Computed values

DFT-PBE gives CuIr (P4/mmm) a basal-plane ρλ of 3.999 10⁻¹⁶ Ω m² and a ρ × λ parallel to the c axis of 5.995 10⁻¹⁶ Ω m². DFT-PBEsol gives InBNP (P3m1) (remark: doubtful) a single-crystal elastic constant C44 of 48.72 GPa, a Poisson's ratio (Voigt–Reuss–Hill average) of 0.266, a polycrystalline longitudinal sound velocity of 6.773 km/s, a transverse elastic wave velocity in the polycrystal of 3.825 km/s and an elastic-constant Debye temperature TD of 529.2 K. DFT (LDA) predicts that BaSrO₂ (Imma) (C2/m configuration) has a theoretical bandgap of 1.86 eV. HSE06@PBE predicts that a two-dimensional crystal of WMoS₄ (uniaxial strain of -1% in the sheet plane, transverse to the shortest primitive vector) has an EA of 3.71 eV. DFT-r2SCAN gives Hf₂MnCo (I4mm) a theoretical bandgap of 0.00 eV. In experiments on unstrained NaAlSi (P4/nmm), the volume is 21.03 Å³/atom (diffraction). PET-OMat-S (machine-learned potential) predicts that NaAlSi (P4/nmm) (+0.75% biaxial strain in the (001) plane) has an average volume per atom of 21.2 A^3/atom. DFT-PBE gives a sheet of MoS2 a ΔEf of -0.97 eV/atom. DFT-PBEsol gives VWMo₂Si₈ (I4̄m2) a ΔEf of -0.55 eV/atom. GFN1-xTB (tight binding) gives Ga₃AlN₄ (Cm) (33% unlike-species pairs, Cm ordering) an average volume per atom of 12.8 A^3/atom. DFT (LDA) gives K5CuSb2 (R-3m) (-2.4% biaxial strain in the (0001) plane) a conduction-band effective mass of 0.19 m_0. PBE+U predicts that EuNi₄B (P6/mmm) has a magnetization M of 1.14 μB per atom. PBEsol+D3(BJ) gives Se (P3121) (+1.5% uniaxial strain along [0001]) an E(ε) − E(0) of 1.395 meV per atom and a uniaxial stress σ (positive in tension) of 1.339 GPa. DFT-PBEsol gives MgZn3O4 (Cm) an average volume per atom of 11.8 A^3/atom. DFT-PBEsol gives TiSi₂O₆ (C2) (remark: doubtful) a conduction-band effective mass of 5.67 m_0. r2SCAN+rVV10 predicts that GeSn₂N₄ (I4̄2d) (pressurized to 16 GPa) has an average volume per atom of 11.5 A^3/atom. DFT (LDA) gives HfZr₂S₆ (P3̄m1) (under biaxial strain of -1.5% in the (0001) plane) an average volume per atom of 17.7 A^3/atom. DFT-r2SCAN predicts that TaWReP3 (Cm) has a ΔEf of -0.53 eV/atom. revPBE gives CoPt₃GeSi₃ (Pm) (+1.5% axial strain along [100] at fixed cross-section) a density of states within about 0.2 eV of the Fermi energy of 0.305 states/eV per atom. DFT-PBEsol predicts that EuIn₂Si₂ (P4mm) (remark: doubtful) has a density of states within about 0.2 eV of the Fermi energy of 0.467 states/eV per atom and a spin polarization P close to the Fermi level of 54.15 %. MS2 predicts that Al₈P₃As₅ (Pm) (uniaxially strained by -3.6% along [001]) has a theoretical bandgap of 1.41 eV. PET-MAD-S 1.6 (machine-learned potential) predicts that TiVSi₂ (R3̄m) has a single-crystal elastic constant C44 of 112.4 GPa, a Poisson's ratio (Voigt–Reuss–Hill average) of 0.295, a polycrystalline longitudinal sound velocity of 6.998 km/s, a transverse elastic wave velocity in the polycrystal of 3.774 km/s and an elastic-constant Debye temperature TD of 506.1 K. DFT (LDA) predicts that WMoTe₄ (P6̄m2) (remark: doubtful: it includes the strain energy of another functional's geometry) has a ΔEf of -0.19 eV/atom. PET-MAD-S 1.6 (machine-learned potential) predicts that In4AlN5 (R3m) has a Voigt–Reuss–Hill shear modulus of 60.26 GPa, a Hill-averaged Young's modulus of 159.2 GPa, a single-crystal elastic constant C11 of 243.1 GPa, a single-crystal elastic constant C12 of 102.7 GPa, a single-crystal elastic constant C13 of 86.41 GPa and a single-crystal elastic constant C33 of 298.4 GPa. GFN1-xTB (tight binding) gives Ti5CN4 (R-3m) (+1% biaxial strain in the (0001) plane) an average volume per atom of 9.4 A^3/atom.